First-principles data

According to DFT (PBEsol), tetragonal AgLaNiSi2 [P4/nmm] has a cell volume per atom of 17.3 Å3/atom.

At the SG4 level, Ga4As3Bi [P-43m] shows a cell volume per atom of 24.6 Å3/atom.

According to r²SCAN+rVV10, monoclinic ordered Rb0.2Na0.8I [C2/m] has a cell volume per atom of 35.8 Å3/atom.

At the HSE06 hybrid DFT level, ScMo2AlIn3 [Fmm2] shows a cell volume per atom of 19.0 Å3/atom.

At the DFT (PBEsol) level, orthorhombic AlNi4 [Imma] shows a cell volume per atom of 10.9 Å3/atom.

According to r2SCAN meta-GGA, LaAlTa2O8 [P2] has a cell volume per atom of 12.1 Å3/atom.

According to rev-vdW-DF2, Zr3S5Te [R3] has a cell volume per atom of 24.2 Å3/atom.

At the MACE-MPA-0 (machine-learned potential) level, triclinic Nb3Ni9Ti2Zr [P1] shows a cell volume per atom of 13.7 Å3/atom.

As measured, Pt8Ti (I4/mmm) has a volume of 14.96 Å³/atom (diffraction). According to SevenNet-0 (machine-learned potential), tetragonal Pt8Ti [I4/mmm] has a cell volume per atom of 15.5 Å3/atom.

Experiment gives CuCNS (Pbca) a volume of 16.53 Å³/atom (diffraction). At the HSE06 hybrid DFT level, CuCNS [Cmc21] shows a cell volume per atom of 17.9 Å3/atom.

According to r²SCAN+rVV10, Ti2Pt2SeS3Te4 [P1] has a cell volume per atom of 23.2 Å3/atom.

According to r2SCAN meta-GGA, monoclinic ordered In0.6Ga0.4As0.2Sb0.8 [Cm] has a cell volume per atom of 31.2 Å3/atom.